Calculated properties

Task: estimate the LDA result for Ga4PAs2Sb in Amm2 (remark: without LO-TO splitting).
Answer: highest phonon wavenumber at q = 0 (without LO–TO splitting) 341 cm⁻¹

Q: What does r²SCAN give for Sc3Ga in Pm-3m, No. 221?
A: The mean density of states in a window of roughly ±0.2 eV centred on EF is 1.673 states/eV per atom, the average Fermi velocity is 1.928 10⁵ m/s, the Drude ħω_p (rms average over x, y and z) is 3.546 eV and the ρ × λ (directional average) is 10.92 10⁻¹⁶ Ω m².

Task: estimate the rev-vdW-DF2+SOC result for CrRh2Sn in I4/mmm (+1% uniaxial strain along [110]).
Answer: magnetic moment 0.00 μB per atom

Q: What does r²SCAN give for Mg3PtZn2 in P4/mmm, No. 123 (in the unit cell of Mg3PtAu2)?
A: The calculated band gap Eg is 0.00 eV.

Q: What does GFN1-xTB (tight binding) give for Cu4LiI5 in R-3m, No. 166?
A: The wavenumber of the lowest-lying optical phonon at the Brillouin zone centre (negative if imaginary) is 37.68 cm⁻¹.

Q: What does r²SCAN give for SrRhNi in Imma, No. 74 (in the unit cell of CaRhNi)?
A: The mean distance to the closest neighbouring atom is 2.698 Å and the Sr-site bond length averaged over the 16 nearest neighbours is 3.063 Å.

Task: estimate the GGA-PBEsol result for ordered Hg0.6Zn0.4Se0.2Te0.8 in R3m, No. 160 (remark: without LO-TO splitting).
Answer: highest phonon wavenumber at q = 0 (without LO–TO splitting) 186 cm⁻¹

Task: estimate the HSE result for ScBi2S4Br in C2/m, No. 12.
Answer: wavenumber of the lowest-lying optical phonon at the Brillouin zone centre (negative if imaginary) 41.58 cm⁻¹

Task: estimate the HSE result for EuAgSF in P4/nmm, No. 129.
Answer: wavenumber of the lowest-lying optical phonon at the Brillouin zone centre (negative if imaginary) 38.51 cm⁻¹

Task: estimate the r²SCAN result for KZnHgAlS4 in C2.
Answer: heat of formation -0.99 eV atom⁻¹

Q: What does r²SCAN give for zinc blende AlAs in F-43m, No. 216 (+0.75% equibiaxial strain in (001)) (remark: without LO-TO splitting)?
A: The highest phonon wavenumber at q = 0 (without LO–TO splitting) is 356 cm⁻¹.
In the lab, unstrained AlAs (zinc blende, F-43m) shows a highest zone-centre phonon of 363 cm⁻¹ (Raman).

Q: What does GGA-PBEsol give for CaAlSiO4F in C2/c?
A: The volume is 10.8 Å³ per atom.
In the lab, it shows a volume of 10.75 Å³/atom (diffraction).

Task: estimate the PET-OMat-S (machine-learned potential) result for TaVSi2Sb2 in P4mm, No. 99.
Answer: G_Hill 99.47 GPa, VRH Young's modulus 240.1 GPa, c11 244.2 GPa, c12 104.5 GPa, c13 68.15 GPa and c33 260.2 GPa

Q: What does OFR2 give for TiGeN2O in Cc, No. 9 (remark: doubtful)?
A: The conduction-band effective mass is 2.16 m_0.

Q: What does HSEsol give for NaLiCdO2 in C2/m, No. 12 (remark: doubtful)?
A: The directional harmonic mean hole mass ⟨1/mh*⟩⁻¹ is 0.969 m_0.

Task: estimate the r²SCAN result for L12 Pt3In in Pm-3m, No. 221 ([111] axis strained uniaxially by +2.25%).
Answer: volume 16.3 Å³ per atom
In the lab, unstrained Pt3In (Pm-3m) shows a volume of 15.86 Å³/atom (diffraction).

Q: What does GGA-PBEsol give for K3ScCl6 in R-3, No. 148?
A: The c33 is 21.89 GPa, the c44 is 6.67 GPa, the Poisson's ratio νH in the Hill approximation is 0.327, the longitudinal sound velocity vl (polycrystalline) is 3.519 km/s, the polycrystalline transverse sound velocity is 1.784 km/s and the elastic-constant Debye temperature TD is 192.0 K.

Q: What does HSE give for orthorhombic SrCuO2 (applied [010]–[001] shear of +3.6%)?
A: The calculated band gap Eg is 0.00 eV.
Experiment gives unstrained SrCuO2 (Cmcm) a band gap of 1.42 eV (single crystal, 300 K, polarized absorption).

Task: estimate the HSE06+D3(BJ) result for 4Hb-TaS2 in P63/mmc (-1% biaxial strain in the (0001) plane).
Answer: mean density of states in a window of roughly ±0.4 eV centred on EF 0.396 states/eV per atom, energy relative to the unstrained structure 3.237 meV atom⁻¹ and ⟨σ∥⟩ (tension positive) -2.910 GPa

Task: estimate the r²SCAN result for MoPt2-type VPt2.
Answer: heat of formation -0.60 eV atom⁻¹
In experiments on VPt2 (Immm), the formation enthalpy is -111.6 kJ/mol (direct synthesis calorimetry at 1473 K).

Task: estimate the r²SCAN0 result for galena (PbS) in Fm-3m, No. 225.
Answer: calculated band gap Eg 1.64 eV
Experimentally, it has a band gap of 0.41 eV (cubic, 298 K).

Task: estimate the HSE result for Si3Ge2Sn in I-4m2, No. 119.
Answer: heat of formation 0.07 eV atom⁻¹

Task: estimate the r²SCAN result for InGaB2N3Sb in Cm.
Answer: volume 16.2 Å³ per atom

Q: What does GGA-PBEsol give for Ca2IrH5 in I4mm, No. 107 (in the unit cell of Sr2IrH5) (remark: without LO-TO splitting)?
A: The highest phonon wavenumber at q = 0 (without LO–TO splitting) is 1951 cm⁻¹.